First-principles data

1. Zr3TiN4O2 (space group Cm): PBEsol ΔHf -2.12 eV/atom
2. tetragonal Mn5 Sb1 Te2 (space group I4/mmm): SOGGA magnetic moment per atom 1.46 μB per atom
3. orthorhombic ordered NiGe₀.₅Si₀.₅ (space group Pmn2₁): PET-OMat-S (machine-learned potential) V/N 12.9 Å³/atom
4. B2 RuAl (space group Pm-3m), -4.5% uniaxial strain along [111]: HSE06 (remark: without LO-TO splitting) top zone-centre optical mode 392 1/cm
5. ScCuSn (space group P63mc): HISS density of states within about 0.2 eV of the Fermi energy 0.118 states/eV per atom
6. Sr2Cu3O5 (space group Cmmm): r2SCAN a 3.911 Å, b-axis length 19.35 Å, unit cell dimension c 3.472 Å, mass per unit volume 5.634 g/cc, mean distance to the closest neighbouring atom 2.048 Å; vs expt.: a = 3.929 Å (290 K, powder X-ray diffraction, on the paper's own axes)
7. monoclinic ordered Ba₂PCl₀.₅Br₀.₅ (space group P2/m): PET-OMAD-S+D3(BJ) (machine-learned potential) ΔHf -1.70 eV/atom
8. trigonal Al1 Ga1 N1 P1 (space group P3m1), at 3 GPa: LDA V/N 14.8 Å³/atom